Computed values

Al$_{3}$Ba$_{2}$O$_{6}$ (space group I$\bar{4}$3m) by DFT-r2SCAN → formation energy -3.19 eV/atom
tetragonal STO (space group I4/mcm) by r2SCAN+rVV10 → volume 11.8 Å³/atom; vs experimental value: volume = 11.84 Å³/atom (diffraction)
OsRe2I9 (space group P2_1/m, no. 11) by DFT-HSE06 → computed least direct gap 1.10 eV, computed band gap with spin-orbit coupling 1.07 eV
AsTe$_{3}$ (space group P321) by DFT-HSE06 → computed band gap 1.53 eV
Ta$_{2}$TiON$_{4}$ (space group Cmcm) by DFT-HSE06 → computed band gap 2.64 eV
ZrCo$_{2}$Ge (space group P6$_{3}$/mmc) by DFT-r2SCAN → bulk modulus 151 GPa
MoTa$_{4}$S$_{10}$ (space group Cm) by r2SCAN+rVV10 → density 6.56 g/cm³, energy above competing phases -2 meV/atom, cohesive energy 5.84 eV/atom, states at Fermi level 0.23 per eV per atom
Pd3Bi2S2 (space group I213), (110) surface by RPBE → adsorption energy of O by RPBE 1.17 eV, adsorption energy of CO by RPBE -1.31 eV, adsorption energy of O less that of CO by RPBE 2.48 eV